{"formula": "SnMoS2Se2", "sg": "P-6m2", "case": "+1% biaxial strain in the (0001) plane", "xc": "rev-vdW-DF2", "lattice constant a [Å]": 3.495, "lattice constant c [Å]": 12.29, "density [g/cm³]": 5.577, "mean distance to the nearest neighbour [Å]": 2.591, "shortest distance from Sn to its first shell of neighbours [Å]": 2.598, "longest distance from Sn to its first shell of neighbours [Å]": 2.598}
{"formula": "B2 MnZn", "sg": "Pm-3m", "expt.": "volume = 14.47 Å³/atom (diffraction)", "xc": "DFT-r2SCAN", "volume [Å³/atom]": 14}
{"formula": "L10 PtCo", "sg": "P4/mmm", "expt.": "net moment = 1.2 μB/atom", "xc": "optB86b-vdW", "remark": "not the ground state", "net moment [μB/atom]": 0.0}
{"formula": "cubic zirconium dioxide", "sg": "Fm-3m, No. 225", "case": "at 12 GPa", "expt.": "ZrO2 (monoclinic, P21/c) at ambient pressure: highest zone-centre phonon = 753 cm⁻¹ (powder, Raman spectroscopy)", "xc": "DFT (LDA)", "remark": "without LO-TO splitting", "top optical phonon [cm-1]": 625}
{"formula": "ordered Zr0.25Ti0.75Si2", "sg": "Amm2, No. 38", "xc": "PET-MAD-S 1.6 (machine-learned potential)", "volume [Å³/atom]": 15}
{"formula": "thorutite (thorium titanate)", "case": "+3% [001] uniaxial strain", "xc": "HSE03", "calculated band gap [eV]": 4.4}
{"formula": "MoSSe", "sg": "P-6m2", "case": "-0.5% uniaxial strain along [0001]", "xc": "DFT (LDA)", "volume [Å³/atom]": 18}
{"formula": "TaMoGeSi3", "sg": "Amm2, No. 38", "case": "+1.5% equibiaxial strain in (001)", "xc": "DFT-PBEsol", "lattice constant a [Å]": 4.672, "lattice constant b [Å]": 4.675, "lattice constant c [Å]": 8.005, "density [g/cm³]": 8.239, "mean distance to the nearest neighbour [Å]": 2.650, "shortest distance from Mo to its first shell of neighbours [Å]": 2.671}
{"formula": "B2NP", "sg": "R3m", "xc": "DFT-PBE", "remark": "without LO-TO splitting", "top optical phonon [cm-1]": 971}
{"formula": "ordered Ga0.5Al0.5As", "sg": "P3m1, No. 156", "xc": "DFT-PBEsol", "volume [Å³/atom]": 23}
{"formula": "Al3NP2", "sg": "P3m1", "case": "-1.5% biaxial strain in the (0001) plane", "xc": "DFT (LDA)", "energy relative to the unstrained cell [meV/atom]": 4.925, "mean in-plane stress, positive in tension [GPa]": -3.221}
{"formula": "SbI4", "sg": "Imma, No. 74", "xc": "PBE+D3(BJ)", "lattice constant a [Å]": 8.413, "lattice constant b [Å]": 8.540, "lattice constant c [Å]": 10.71, "density [g/cm³]": 5.431, "mean distance to the nearest neighbour [Å]": 3.015}
{"formula": "GaAl2N3", "sg": "C222, No. 21", "case": "at 5 GPa", "expt.": "GaAl2N3 (alloy, P63mc): band gap = 4.87 eV (film, optical transmittance and reflectance)", "xc": "HSE06@PBE", "calculated band gap [eV]": 4.6}
{"formula": "antifluorite Li2Te", "sg": "Fm-3m", "case": "at 1 GPa", "expt.": "Li2Te (Fm-3m) at ambient pressure: a = 6.517 Å; Li2Te (fluorite, Fm-3m) at ambient pressure: density = 3.39 g/cm³ (X-ray)", "xc": "DFT-r2SCAN", "lattice constant a [Å]": 6.423, "density [g/cm³]": 3.547, "mean distance to the nearest neighbour [Å]": 2.781, "shortest distance from Li to its first shell of neighbours [Å]": 2.781, "longest distance from Li to its first shell of neighbours [Å]": 2.781, "change in volume [%]": -3.503}
{"formula": "Hg7SeSTe5", "sg": "Cm, No. 8", "case": "-0.75% equibiaxial strain in (001)", "xc": "DFT (LDA)", "longest distance from Te to its first shell of neighbours [Å]": 2.803, "strain normal to the (001) plane [%]": 0.713}
{"formula": "WTiO4", "sg": "Cmmm, No. 65", "xc": "MACE-MPA-0 (machine-learned potential)", "remark": "doubtful: it relaxed to a cell whose proportions differ from the given one's by over 8%", "lowest optical phonon at the zone centre (negative if imaginary) [cm⁻¹]": -140.3}